Compound  Symmetry  Case  Functional  Remark  Result  lab value
RuCuCo2Al4  I4/mmm  -  r2SCAN  -  formation energy -0.53 eV per atom  -
Mn-Fe-Pd-Co compound MnFe4PdCo2  Pmmm  -  MACE-MPA-0 (machine-learned potential)  -  volume 12.4 Å³ per atom  -
magnesium titanium oxide (Mg6TiO8)  Fm-3m  -  DD-RSH-CAM  -  onset of strong absorption (10 per μm) 7.970 eV; reflectance at 589 nm 6.202 %; refractive index at 589 nm 1.663; extinction coefficient at 589 nm 0.000; refractive index at 193 nm 1.832; extinction coefficient at 193 nm 0.000  -
La-Ir-Ni-Pb compound La3IrNi2Pb3  P-62m  -0.75% (0001) biaxial strain  r2SCAN  -  computed band gap 0.00 eV  -
SnWO5  C2  -  MACE-MPA-0 (machine-learned potential)  -  lowest optical phonon at the zone centre (negative if imaginary) 88.63 cm⁻¹  -
L10 TiIr  -  -0.8% [001] uniaxial strain  PET-OMat-S (machine-learned potential)  -  volume 15.1 Å³ per atom  unstrained TiIr (P4/mmm): volume 14.74 Å³/atom (diffraction)
Sc-Fe-Co-Al compound Sc2Fe2CoAl  C2/m  -  PBEsol+DMFT  -  largest lasting moment of a d shell in the paramagnet 1.139 μB; largest instantaneous moment of a d shell 2.035 μB; mass enhancement of the quasiparticles 2.375  -
Fe-Pt-Pd-Ni compound Fe3PtPdNi7  Pmmm  -  AM05  -  net magnetic moment 1.15 μB per atom  -
neodymium cuprate  I4/mmm  under 6 GPa  PBEsol  -  net magnetic moment 0.80 μB per atom  -
Y2ZnSnO6  C2/m  at 2.5 GPa  PBEsol  -  volume 12.1 Å³ per atom  -
Ru-Pt-Al compound Ru2PtAl3  P4/mmm  -  SevenNet-l3i5 (machine-learned potential)  -  formation energy -0.87 eV per atom  -
hafnium cobalt nickel silicide (HfCo2NiSi5)  P3m1  +1.6% [0001] uniaxial strain  LDA  -  computed band gap 0.00 eV  -
Mo15Ru  Pm-3m  -  PET-OMat-S (machine-learned potential)  -  lowest optical phonon at the zone centre (negative if imaginary) 103.0 cm⁻¹  -
Ge5Si2  R3m  -  r2SCAN  -  volume 21.9 Å³ per atom  -
ZrIr2Co  P4/mmm  -3.6% biaxial strain in the (100) plane, other dimensions held  LDA  doubtful: the average over energy may be far from the value at the Fermi level itself, and can even change the other way  density of states within about 0.2 eV of the Fermi level 0.839 states/eV per atom  -
Ni-Pt-Cu compound NiPt2Cu3  Pmmm  -  LDA (VWN)  -  computed band gap 0.00 eV  -